Simulation summary

| Crystal | Symmetry | Case | Method | Remark | Highest optical phonon frequency at Γ [cm^-1] | measured |
|---|---|---|---|---|---|---|
| C14H4Br6N4 | No. 2 | - | rVV10 | without LO-TO splitting | 3101 | - |
| BaCaSn2O6 | No. 155 | - | rigid-ion Morse (force field) | without LO-TO splitting | 848 | - |
| CrFe3 | P-6m2 | - | PET-OMat-S (machine-learned potential) | without LO-TO splitting | 273 | - |
| SiO2 | P21/c | -1% biaxial strain in the (001) plane | GGA-PBEsol | without LO-TO splitting | 1235 | unstrained SiO2 (rutile (stishovite), P42/mnm): highest zone-centre phonon = 967 cm⁻¹ (Raman scattering) |
| Pt2Pd3 | I4/mmm | - | r²SCAN | without LO-TO splitting | 204 | - |
| BeHgZn3Se5 | No. 44 | - | PET-OMAD-S (machine-learned potential) | without LO-TO splitting | 490 | - |
| ZrNbMnFe | No. 216 | - | GGA-PBEsol | without LO-TO splitting | 243 | - |
| C8H6F3NO | P-1 | at 1.5 GPa | HSE06+D3(BJ) | without LO-TO splitting | 3502 | - |
| Hf2TiNb3C2 | No. 156 | - | PET-OMat-S (machine-learned potential) | without LO-TO splitting | 587 | - |
| Ni2InBi | No. 99 | - | PET-OMat-S (machine-learned potential) | without LO-TO splitting | 190 | - |
| Au2InSn4 | No. 166 | - | HSE | without LO-TO splitting | 140 | - |
| CoNi4 | No. 139 | - | GGA-PBEsol | without LO-TO splitting | 295 | - |
| Mg2Cd2S3Se | No. 160 | - | PET-OMAD-S (machine-learned potential) | without LO-TO splitting | 359 | - |
| C7H9N | C2/c | at 6 GPa | r²SCAN+D3(BJ) | doubtful: the cell isn't fully relaxed; without LO-TO splitting | 3217 | - |
| Ir12FeCo2 | No. 87 | - | PET-OMat-S (machine-learned potential) | without LO-TO splitting | 226 | - |
| Sr2Bi2S7 | No. 74 | - | SevenNet-0 (machine-learned potential) | without LO-TO splitting | 297 | - |
| Y3Au2Pd3 | No. 189 | - | PET-OMat-S (machine-learned potential) | without LO-TO splitting | 157 | - |
| FeCoAl4O8 | No. 216 | - | GGA-PBEsol | not the ground state; without LO-TO splitting | 750 | - |
| Nb2In | No. 139 | - | PET-OMAD-S (machine-learned potential) | without LO-TO splitting | 190 | - |
| MgCu2GeTe4 | No. 38 | - | SevenNet-l3i5 (machine-learned potential) | without LO-TO splitting | 256 | - |
| MnIrNiAl | No. 47 | - | PET-OMat-S (machine-learned potential) | doubtful: it relaxed to a cell whose proportions differ from the given one's by over 8%; without LO-TO splitting | 357 | - |
| Fe2Ir4Pt3 | C2/m | - | PET-OMat-S (machine-learned potential) | not the ground state; without LO-TO splitting | 210 | - |
| In4AlSb4As | No. 119 | - | MACE-MPA-0 (machine-learned potential) | without LO-TO splitting | 279 | - |
| Hg2PbTe3 | No. 36 | - | PET-MAD-S 1.6+D3(BJ) (machine-learned potential) | without LO-TO splitting | 143 | - |
| calcium zirconate | No. 167 | - | GGA-PBEsol | without LO-TO splitting | 784 | - |
| Ac2SiCl2 | P-3m1 | - | SevenNet-0+D3(BJ) (machine-learned potential) | without LO-TO splitting | 250 | - |
| C8H4N2Se2 | P21/c | - | HSE06+D3 | without LO-TO splitting | 3224 | - |
| FeGeAl | No. 107 | - | r²SCAN | without LO-TO splitting | 404 | - |
| MnFe3Ga4 | No. 123 | - | MACE-MPA-0 (machine-learned potential) | without LO-TO splitting | 222 | - |
| H-type lanthanum disilicate | - | - | GGA-PBEsol | without LO-TO splitting | 1005 | - |
| BaCo2Si | Pmmn | - | MACE-MPA-0 (machine-learned potential) | without LO-TO splitting | 370 | - |
| Au2Zn3Ga3 | R32 | - | GGA-PBEsol | without LO-TO splitting | 262 | - |